Calculated properties

Compound	Space group	System	Theory	Minimum direct G0W0 band gap (r2SCAN starting point) [eV]	Difference between the direct and fundamental band gaps (G0W0 from r2SCAN) [eV]	expt.
Li$_{2}$Ti$_{3}$Pd$_{2}$AuIn$_{3}$	Imm2, #44	start: r²SCAN	G0W0 from r2SCAN	0.70	0.09	-
ordered Cs$_{2}$Ga$_{0.5}$Al$_{0.5}$Bi$_{2}$	P2$_{1}$/m, #11	start: r²SCAN	G0W0 from r2SCAN	1.71	0.08	-
Na$_{2}$PdH$_{4}$	I4/mmm, #139	-	G0W0 from r2SCAN	4.34	0.00	-
perovskite SrGeO$_{3}$	-	start: r²SCAN	G0W0 from r2SCAN	3.31	0.74	smallest direct gap 3.5 eV (cubic perovskite)
spinel MgGa2O4	Fd-3m	-	G0W0 from r2SCAN	6.01	0.00	-